Calculated properties

Mg5Sn2Ti (C222); DFT-PBEsol (remark: without LO-TO splitting); highest-frequency Γ mode without LO–TO splitting 268 cm^-1
ZnO (R3m); PET-OMAD-S (machine-learned potential) (remark: without LO-TO splitting); highest-frequency Γ mode without LO–TO splitting 530 cm^-1 [measured: ZnO (P63mc): highest zone-centre phonon 552 cm⁻¹ (the silent B1 mode, at 10 K, by inelastic neutron scattering, on a single crystal)]
B4CCl6O (R3m), at 3 gigapascals; PET-OMat-S+D3(BJ) (machine-learned potential) (remark: without LO-TO splitting); highest-frequency Γ mode without LO–TO splitting 2156 cm^-1
CsH2I (Pmmn), (001) plane strained biaxially by +1.6%; DFT-r2SCAN (remark: without LO-TO splitting); highest-frequency Γ mode without LO–TO splitting 4343 cm^-1
FeIr2Ta (I-4m2), same cell size and shape as CrFeIr2; PET-OMat-S (machine-learned potential) (remark: without LO-TO splitting); highest-frequency Γ mode without LO–TO splitting 265 cm^-1
MgCu2GeSe4 (I-42m), -1.5% uniaxial strain along [001]; DFT-r2SCAN (remark: without LO-TO splitting); highest-frequency Γ mode without LO–TO splitting 287 cm^-1
Ag6Si (C2/m); MACE-MPA-0 (machine-learned potential) (remark: without LO-TO splitting); highest-frequency Γ mode without LO–TO splitting 242 cm^-1
B19 TiPt (Pmma); MACE-MPA-0 (machine-learned potential) (remark: without LO-TO splitting); highest-frequency Γ mode without LO–TO splitting 221 cm^-1
ordered Nb0.5Ta0.5B (Pmc2_1); PET-OMat-S (machine-learned potential) (remark: without LO-TO splitting); highest-frequency Γ mode without LO–TO splitting 629 cm^-1
MgSrZn2 (R3m); DFT-PBEsol (remark: without LO-TO splitting); highest-frequency Γ mode without LO–TO splitting 223 cm^-1
Co3Ni2 (C2/m); PET-OMat-S (machine-learned potential) (remark: without LO-TO splitting); highest-frequency Γ mode without LO–TO splitting 258 cm^-1
Pd2SrZr (P4/mmm), (001) plane strained biaxially by -1.5%; DFT-PBEsol (remark: doubtful: the k-mesh, or the interpolation on it, may be too coarse; without LO-TO splitting); highest-frequency Γ mode without LO–TO splitting 182 cm^-1
Mo3S3Se2Te (P3m1); r²SCAN+D3(BJ) (remark: without LO-TO splitting); highest-frequency Γ mode without LO–TO splitting 454 cm^-1
AuCdNi2 (P4/mmm); DFT-r2SCAN (remark: without LO-TO splitting); highest-frequency Γ mode without LO–TO splitting 224 cm^-1
Pd2Zn3 (P-3m1); DFT-HSE06 (remark: without LO-TO splitting); highest-frequency Γ mode without LO–TO splitting 213 cm^-1
ordered AuMg0.5Zn0.5 (P4/mmm); DFT-HSE06 (remark: without LO-TO splitting); highest-frequency Γ mode without LO–TO splitting 249 cm^-1
HgSTe3Zn3 (P3m1), ε_biax = +2.4% in the (10-10) plane, all other strains zero; Stillinger-Weber (force field) (remark: without LO-TO splitting); highest-frequency Γ mode without LO–TO splitting 382 cm^-1
Al2As2GaInSb2 (Cm), +1.2% [010] uniaxial strain; PET-MAD-S 1.6 (machine-learned potential) (remark: without LO-TO splitting); highest-frequency Γ mode without LO–TO splitting 336 cm^-1
3R-NbS2 (R3m); optB88-vdW (remark: without LO-TO splitting); highest-frequency Γ mode without LO–TO splitting 376 cm^-1 [measured: highest zone-centre phonon 450 cm⁻¹ (3-layer polytype, Raman spectroscopy)]
Ti3W5 (C2); SevenNet-l3i5 (machine-learned potential) (remark: without LO-TO splitting); highest-frequency Γ mode without LO–TO splitting 236 cm^-1
Cd2Se2TeZn (I-4m2); PET-OMat-S (machine-learned potential) (remark: without LO-TO splitting); highest-frequency Γ mode without LO–TO splitting 182 cm^-1
Pb2Fe2OS2F2 (I4/mmm), -3% biaxial strain in the (001) plane, other dimensions held; DFT-r2SCAN (remark: doubtful: the run may have ended in a false, metastable or unconverged electronic or spin state; without LO-TO splitting); highest-frequency Γ mode without LO–TO splitting 636 cm^-1
NbRuSi (P-6m2); DFT-HSE06 (remark: without LO-TO splitting); highest-frequency Γ mode without LO–TO splitting 368 cm^-1
GePb2Te3 (P-3m1); DFT-PBEsol (remark: without LO-TO splitting); highest-frequency Γ mode without LO–TO splitting 141 cm^-1